Simulation summary

Within PET-MAD-S 1.6 (machine-learned potential), Nb$_3$Ru$_2$N$_5$ in #166 is found to have an atomic volume of 10.2 Å3/atom.
ScB$_4$N$_5$ in #160 was studied in DFT (r2SCAN), where its atomic volume equals 7.2 Å3/atom.
Measurements on Al (Fm-3m) find a volume of 16.60 Å³/atom (diffraction). Within DFT (PBEsol), hcp Al is found to have an atomic volume of 16.3 Å3/atom.
CuZr in Pm-3m (+1% uniaxial strain along [110]) was studied in EAM (force field), where its atomic volume equals 16.8 Å3/atom.
Within RPBE+U, sulvanite-type Cu3TaSe4 in P-43m is found to have an atomic volume of 25.5 Å3/atom.
CuPt-ordered Ga$_{0.5}$Al$_{0.5}$As was studied in DFT (PBE), where its atomic volume equals 23.8 Å3/atom.
In experiments on Al2Pt (Fm-3m), the volume is 17.20 Å³/atom (diffraction). fluorite-type Al$_2$Pt in #225 was studied in DFT (PBEsol), where its atomic volume equals 17.3 Å3/atom.
Within DFT (PBEsol), NiPdSi$_2$ in #4 (uniaxial [001] strain of -2.25%) is found to have an atomic volume of 12.6 Å3/atom.